When InAsS₄ (I-4) is calculated with HSE06, the calculated VBM–CBM gap is 3.0 eV.

When BiTa₂O₆F (Imma) is calculated with HSE06, the calculated VBM–CBM gap is 3.8 eV.

When AgMnF₆ (P-1) is calculated with HSE06, the calculated VBM–CBM gap is 2.4 eV.

We ran HSE06 on LiBaInBi₂ (I-4m2) and found that its calculated VBM–CBM gap is 0.0 eV.

We ran r2SCAN on Ca₂LaSbO₆ (Pc) (spin-paired calculation) and found that its calculated VBM–CBM gap is 4.7 eV.

In the lab, SiC (8-layer polytype, P63mc) shows a band gap of 2.8 eV (optical). We ran HSE06 on 19H-SiC (P3m1) and found that its calculated VBM–CBM gap is 2.9 eV.

We ran HSE06 on Li₂Fe(CO₃)₂ (P2₁/c) and found that its calculated VBM–CBM gap is 4.2 eV.

We ran r2SCAN on RuIn₂ (Fddd) and found that its calculated VBM–CBM gap is 0.0 eV.

We ran DD-RSH-CAM with spin-orbit coupling on Tl₂HgSiTe₄ (I-42m) and found that its calculated VBM–CBM gap is 0.7 eV.

When HfWO₄ (Cmmm) is calculated with HSE06, the calculated VBM–CBM gap is 1.2 eV.

We ran HSE06 with spin-orbit coupling on BiSb (R3m) and found that its calculated VBM–CBM gap is 0.0 eV.

We ran HSE06 on sodium tetratellurite (Na₂Te₄O₉) (P-1) and found that its calculated VBM–CBM gap is 4.2 eV.

When ordered Hf₀.₈₇₅Zr₀.₁₂₅O₂ (P-1) is calculated with r2SCAN, the calculated VBM–CBM gap is 4.5 eV.

We ran HSE06 on SrIn₂P₂ (P6₃/mmc) and found that its calculated VBM–CBM gap is 1.0 eV.

When AgPdO₂ (P2/m) is calculated with HSE06 with spin-orbit coupling, the calculated VBM–CBM gap is 1.4 eV.

We ran HSE06 on Gd3YO6 (R-3) and found that its calculated VBM–CBM gap is 5.5 eV.